First-principles data

* La3RuPt2In3 (P-62m), (11-21)-oriented surface: r²SCAN r²SCAN adsorption energy E_ads of molecularly adsorbed CH4 -0.16 eV
* BaPtGaO (P4/nmm): r²SCAN K_0 101 GPa
* SnTe5 (P2/m): r²SCAN+rVV10 cell volume per atom 32 Å³ per atom
* Zr21Si6C6N22 (P-3m1): r²SCAN shear modulus G 165 GPa, Young's modulus E 407 GPa
* HfNi4Cu (F-43m): r²SCAN heat of formation -0.3 eV atom⁻¹
* NaSrCaNF2 (P3m1): HSE06 calculated E_g^dir 2.53 eV, calculated band gap with SOC 2.50 eV
* HfPO3N (P4_1): HSE06 calculated E_g^dir 5.03 eV, calculated band gap with SOC 4.94 eV
* CsSc2NbS4 (P2/c), (100)-oriented surface: r²SCAN+rVV10 surface energy γ 0.4 J m-2
* La2TaN2S2 (I4/mmm): r²SCAN total magnetic moment per atom 0.0 Bohr magnetons per atom
* Mg20BeSe21 (P1): HSEsol crystal density 3.36 g/cm³
* Mg35Se (P3m1): r²SCAN total magnetic moment per atom 0.0 Bohr magnetons per atom
* BaSc10C8 (P222_1): a learned potential, on a structure that the potential relaxed and DFT didn't mean atomic volume of the structure optimised with a machine-learned potential and not with DFT 16.39 Å³ per atom, MLIP formation energy (MLIP-relaxed structure, no DFT relaxation) -0.361 eV atom⁻¹, MLP-predicted formation energy with respect to competing phases for a structure relaxed by the MLP only, without DFT 239 meV per atom
* NiPt (Pm): r²SCAN (remark: the magnetic order is undecided) largest local moment 1.06 μ_B, magnetization 0.52 T, magnitude of the spin polarization at the Fermi level 43 %, ferromagnetic stabilization energy relative to the lowest competing magnetic order 0.0 meV per magnetic atom [experimental value: Ni0.5Pt0.5 (alloy, Fm-3m): ordered moment 0.28 μB (for Ni, magnetic diffuse neutron scattering); NiPt (disordered, Fm-3m): saturation moment per atom 0.25 μB (disordered, vibrating sample magnetometer)]
* Hf2Pd5Au (P4/mmm): r²SCAN cell volume per atom 16 Å³ per atom
* Sr3Al(BO3)3 (R-3): an optimally tuned hybrid with spin-orbit coupling calculated band gap 8.5 eV
* SbP6 (C2/m): r²SCAN+rVV10 cell volume per atom 22 Å³ per atom
* Ta4MnSi3 (I4/mcm), (112)-oriented surface: r²SCAN surface energy γ 2.5 J m-2
* fcc Ir (Fm-3m): PBEsol shear modulus G 245 GPa, Young's modulus E 606 GPa [experimental value: shear modulus 214 GPa, Young's modulus 528 GPa]
* CuZn3B6O13 (Cm): r²SCAN+U cell volume per atom 9 Å³ per atom
* ReCoOs2 (Cmcm): r²SCAN heat of formation 0.0 eV atom⁻¹
* CoOsSiP7 (Pc), (101)-oriented surface, no spin: r²SCAN (remark: may be polar) surface energy γ 1.3 J m-2
* Hf3TeSe (I4mm): r²SCAN+rVV10 heat of formation -0.9 eV atom⁻¹
* ZrIrAu (Cmcm), (100)-oriented surface: r²SCAN surface energy γ 1.4 J m-2
* In4N3F3 (I2_13): HSE06 heat of formation -1.0 eV atom⁻¹